formula	space group	case	measured	method	remark	result
4H-germanium	P6₃/mmc, hexagonal	-	Ge (diamond, Fd-3m): thermal conductivity = 0.6 W/(cm K)	Boltzmann equation in r²SCAN	-	share of the lattice thermal conductivity that is tunnelling between modes at 300 K by the Boltzmann equation in r2SCAN 0.44 %; ratio of the best direction's lattice thermal conductivity to the worst's at 300 K by the Boltzmann equation in r2SCAN 1.19; lattice thermal conductivity in its worst direction at 300 K by the Boltzmann equation in r2SCAN 38.93 W/(m K); mean width of the phonons, as a share of their frequency, at 300 K by the Boltzmann equation in r2SCAN 0.43 %; mean lattice thermal conductivity in r2SCAN at 300 K 43.92 W/(m K)
BaMgHgSb2	Pnma	temperature: 600, bands: hse06, carriers: holes, doping: 19	-	AMSET without the carriers' screening of phonons (r²SCAN's bands fitted to HSE06's, with spin-orbit coupling)	-	Seebeck coefficient with 10¹⁹ holes per cm³ at 600 K by AMSET 328 μV/K; peak power factor with holes at 600 K by AMSET 7.0 μW/(cm K²); peak power factor with holes at 600 K by AMSET along the best axis 12.4 μW/(cm K²); ratio of the best axis's peak power factor with holes at 600 K by AMSET to the worst axis's at that doping 6.9; peak figure of merit with holes at 600 K for an assumed lattice 0.28
wurtzite aluminium nitride	P6₃mc, hexagonal	-	thermal conductivity = 180 W/(m K) (wurtzite, ceramic)	Boltzmann equation in r²SCAN	-	share of the lattice thermal conductivity that is tunnelling between modes at 300 K by the Boltzmann equation in r2SCAN 0.00 %; ratio of the best direction's lattice thermal conductivity to the worst's at 300 K by the Boltzmann equation in r2SCAN 1.11; lattice thermal conductivity in its worst direction at 300 K by the Boltzmann equation in r2SCAN 308.63 W/(m K); mean width of the phonons, as a share of their frequency, at 300 K by the Boltzmann equation in r2SCAN 0.20 %; mean lattice thermal conductivity at 300 K by the Boltzmann equation in r2SCAN 330.71 W/(m K); mean lattice thermal conductivity in r2SCAN at 300 K in grains of 20 nm 36.3 W/(m K)
MnTi₂O₅	C2/c, monoclinic	-	-	DFT (r2SCAN)	-	net magnetic moment 0.00 μB/atom
Nb₃Mo	Fm3̄m, cubic	spin-orbit: if heavy	-	DFT (r2SCAN)	-	resistivity at 300 K of a square wire 8 nm wide in r2SCAN, with any correction for spin-orbit coupling 18.6 μΩ cm
CaTh3C6	R3c	-	-	DFT (r2SCAN)	-	density 8.39 g/cm³; energy above competing phases 103 meV/atom; cohesive energy 6.83 eV/atom; states at Fermi level 0.49 per eV per atom
Mg₂RuO₄	Fd3̄m, cubic	-	-	hybrid DFT (HSE06)	-	calculated least direct gap 2.14 eV
Ra2Ni2Cu	P-3m1	-	-	DFT (r2SCAN)	-	density 7.12 g/cm³; energy above competing phases 68 meV/atom; cohesive energy 3.16 eV/atom; states at Fermi level 0.57 per eV per atom
Zr₃SnO₈	P4̄m2, tetragonal	-	-	a calculation of effective masses (r²SCAN on HSE06's structure, without spin-orbit coupling)	-	density-of-states mass of the electrons 0.63 mₑ; density-of-states mass of the holes 3.70 mₑ; mean hole mass 3.69 mₑ; electrons' least distance to the next band, among the states near their edge 0.23 eV; electron mass in the lightest direction 0.50 mₑ; electron mass in the heaviest direction 1.17 mₑ
Cu₅Al₉TiS₂₀	R3̄m, rhombohedral	-	-	DFT (r2SCAN)	-	density 3.40 g/cm³; energy above competing phases 40 meV/atom; cohesive energy 4.31 eV/atom; states at Fermi level 0.51 per eV per atom
NaTlBi₂	P3̄m1, trigonal	-	-	r²SCAN+rVV10	-	shear modulus 8 GPa; Young's modulus 21 GPa
Mn2Ru(CN)6	P-31m	-	-	DFT (r2SCAN)	without scattering by spins	lattice thermal conductivity along a at 300 K by the Boltzmann equation in r2SCAN 2.61 W/(m K); lattice thermal conductivity along b at 300 K by the Boltzmann equation in r2SCAN 2.61 W/(m K); lattice thermal conductivity along c at 300 K by the Boltzmann equation in r2SCAN 3.14 W/(m K); mean lattice thermal conductivity with one isotope of each element at 300 K by the Boltzmann equation in r2SCAN 2.79 W/(m K); lattice thermal conductivity in its best direction at 300 K by the Boltzmann equation in r2SCAN 3.14 W/(m K)
ordered Ga₀.₇₅Al₀.₂₅N	Pmn2₁, orthorhombic	temperature: 300	-	Boltzmann equation in the hybrid HSE06	-	mean lattice thermal conductivity in HSE06 at 300 K 135.6 W/(m K); lattice thermal conductivity in its worst direction at 300 K by the Boltzmann equation in HSE06 133.12 W/(m K); ratio of the best direction's lattice thermal conductivity to the worst's at 300 K by the Boltzmann equation in HSE06 1.04; mean width of the phonons, as a share of their frequency, at 300 K by the Boltzmann equation in HSE06 0.34 %; share of the lattice thermal conductivity that is tunnelling between modes at 300 K by the Boltzmann equation in HSE06 0.13 %
sodium tin trifluoride	Pnma, orthorhombic	-	-	r²SCAN, harmonic	-	lowest optical phonon at Γ (negative if imaginary) by r2SCAN -23 cm⁻¹; highest phonon at Γ without the LO shift by r2SCAN 451 cm⁻¹; lowest phonon among the waves that double the cell (negative if imaginary) by r2SCAN 25 cm⁻¹; most imaginary phonon (negative, or 0 if there is none) by r2SCAN -23 cm⁻¹; top of the phonon spectrum by r2SCAN 489 cm⁻¹
spinel MnIn₂O₄	-	temperature: 300, grain: 50	-	Boltzmann equation in r²SCAN+U	without scattering by spins	mean lattice thermal conductivity at 300 K by the Boltzmann equation in r2SCAN+U 20.01 W/(m K); lattice thermal conductivity in its worst direction at 300 K by the Boltzmann equation in r2SCAN+U 20.01 W/(m K); ratio of the best direction's lattice thermal conductivity to the worst's at 300 K by the Boltzmann equation in r2SCAN+U 1.00; mean lattice thermal conductivity in r2SCAN+U at 300 K in grains of 50 nm 5.9 W/(m K)
HfNb₇Mo₄	P3̄m1, trigonal	-	-	DFT-PBEsol	-	formation energy -0.07 eV/atom
KBa₃Ta₄O₁₂	Im3̄m, cubic	-	-	DFT (r2SCAN)	-	lowest plasma frequency of any direction 4.31 eV; highest plasma frequency of any direction 4.31 eV; plasma frequency along a 4.31 eV; plasma frequency along b 4.31 eV; plasma frequency along c 4.31 eV; root-mean-square Fermi velocity 6.81 10⁵ m/s
Mg₂Fe₃Si₃N₈	C2, monoclinic	-	-	DFT (r2SCAN)	-	bulk modulus 187 GPa
InSiAsO₆	P3̄1c, trigonal	-	-	hybrid DFT (HSE06)	-	volume 9.9 Å³/atom
Hf₃Be₄C₅	R3̄m, rhombohedral	-	-	DFT (r2SCAN)	-	resistivity at 300 K of a square wire 8 nm wide in r2SCAN 51.6 μΩ cm
BaBe2S3	Cmcm	-	-	DFT (r2SCAN)	-	volume 20.1 Å³/atom
TiV₂C₃	C2/m, monoclinic	spin-orbit: if heavy	-	anisotropic Eliashberg theory in r²SCAN	-	superconducting temperature by anisotropic Eliashberg theory in r2SCAN, with any correction for spin-orbit coupling 10.1 K
Ba16GeO17	P1	-	-	r²SCAN+rVV10	-	volume 20.8 Å³/atom
AuZn2	I4/mmm	-	-	DFT (r2SCAN)	-	net magnetic moment 0.00 μB/atom
LiInP	P63/mmc	bands: r2scan, direction: fastest, kelvin: 300, field: 100, length: 50	-	Monte Carlo on r²SCAN's valleys	with couplings borrowed from higher states	electron mobility along the field by Monte Carlo 470 cm²/(V s)
ordered Hg₀.₅Cd₀.₅As₂	C222₁, orthorhombic	-	-	hybrid DFT (HSE06)	-	calculated band gap 0.59 eV
ordered LaGa₀.₅Al₀.₅O₃	P2₁/c, monoclinic	temperature: 300	-	DFT (r2SCAN)	-	lattice thermal conductivity along c at 300 K by the Boltzmann equation in r2SCAN 5.39 W/(m K)
yttrium disilicide	Cmmm, orthorhombic	-	YSi2 (phase not stated): band gap = 0 eV (metallic, no gap)	DFT (r2SCAN)	-	calculated band gap 0.00 eV
cubic dilithium sulfide	-	-	formation enthalpy = -441.4 kJ/mol, or -1.525 eV/atom (298 K)	DFT (r2SCAN)	-	formation energy -1.51 eV/atom
calcium scandium oxide	Fd3̄m, cubic	temperature: 300	-	DFT (r2SCAN)	-	lattice thermal conductivity along c at 300 K by the Boltzmann equation in r2SCAN 13.59 W/(m K)
PdTc₂O₈	P4̄, tetragonal	-	-	vdW-DF3-opt2	-	formation energy -1.25 eV/atom
K₄Ca(CN₂)₃	R3̄m, rhombohedral	-	-	hybrid DFT (HSE06)	-	calculated least direct gap 4.62 eV